Simulation summary

formula  space group  system  theory  remark  result  experiment
CdHgZnS3  Cm  -  GLLB-SC  -  calculated band gap 1.65 eV  -
WS₃  P4/nmm, tetragonal  -  PBE+D3(BJ)  -  lattice constant a 6.310 Å; lattice constant c 5.704 Å; density 4.095 g/cm³; mean distance to the nearest neighbour 2.217 Å; shortest distance from S to its first shell of neighbours 2.124 Å; longest distance from S to its first shell of neighbours 2.311 Å  -
TaNbC2  Cm  -  DFT-PBE  -  volume 11.2 Å³ per atom  -
Cu3Al  P4/mmm  -1.5% uniaxial strain along [001]  DFT-PBE  without LO-TO splitting  highest zone-center phonon frequency 282 cm⁻¹  -
PdS  P4₂/mmc, tetragonal  lattice fixed to that of PtS  DFT-PBE  -  mean distance to the nearest neighbour 2.334 Å; mean distance from the Pd site to its 4 nearest neighbours 2.334 Å  -
ZrMoN₂  P3̄m1, trigonal  +3% biaxial strain parallel to (112̄0)  DFT (LDA)  -  volume 11.1 Å³ per atom  -
V₂W₂CN₃  Pmm2, orthorhombic  +2% biaxial strain parallel to (001)  PW91  -  density of states within about 0.2 eV of the Fermi level 0.324 states/eV per atom; energy relative to the unstrained cell 18.52 meV/atom; mean in-plane stress, positive in tension 14.59 GPa  -
ScCu₂InO₄  P3̄m1, trigonal  -3% biaxial strain parallel to (0001)  DFT-r2SCAN  -  lattice constant a 3.168 Å; lattice constant c 11.70 Å; density 5.727 g/cm³; mean distance to the nearest neighbour 1.908 Å; shortest distance from Cu to its first shell of neighbours 1.829 Å; longest distance from Cu to its first shell of neighbours 1.843 Å  -
Sb₂STe₂  -  two-dimensional (2D) nanosheet, +2.4% in-plane biaxial strain  PBE0@PBE  -  calculated band gap 1.93 eV  -
CsNiI₃  P6₃/mmc, hexagonal  -  DFT (LDA)  -  net magnetic moment 0.00 μB per atom  -
Nb2CSi  R-3m  on the lattice of Mo2CSi  DFT-PBE  -  calculated band gap 0.00 eV  -
ordered Sn₀.₂Si₀.₈C  I4̄, tetragonal  -  PBE+D3(BJ)  doubtful  mean electron effective mass 0.30 electron masses  -
PtPd₅Ge₂Si  Pm, monoclinic  ε = +2% along [100], all other strain components zero  DFT-PBE  -  density of states within about 0.2 eV of the Fermi level 0.229 states/eV per atom; energy relative to the unstrained cell 3.590 meV/atom; uniaxial stress, positive in tension 3.720 GPa  -
ordered HfBr₁.₅Cl₁.₅  Cm, monoclinic  -2% biaxial strain parallel to (001)  PBE+D3(BJ)  -  volume 25.4 Å³ per atom  -
thortveitite-type Cd₂As₂O₇  C2/m, monoclinic  uniaxial strain ∥ [001]: -1.2%  MACE-MPA-0 (machine-learned potential)  -  volume 14.5 Å³ per atom  unstrained Cd2As2O7 (C2/m): volume 13.55 Å³/atom (293 K, diffraction)
ordered TiSnS₂.₅Te₁.₅  Pm, monoclinic  -1.2% biaxial strain parallel to (001)  DFT (LDA)  -  calculated band gap 0.00 eV  -